DFT results

Task: estimate the OFR2 result for zinc-blende CdS in F-43m.
Answer: cell volume per atom 24.9 Å³ per atom
In the lab, it shows a volume of 24.81 Å³/atom (diffraction).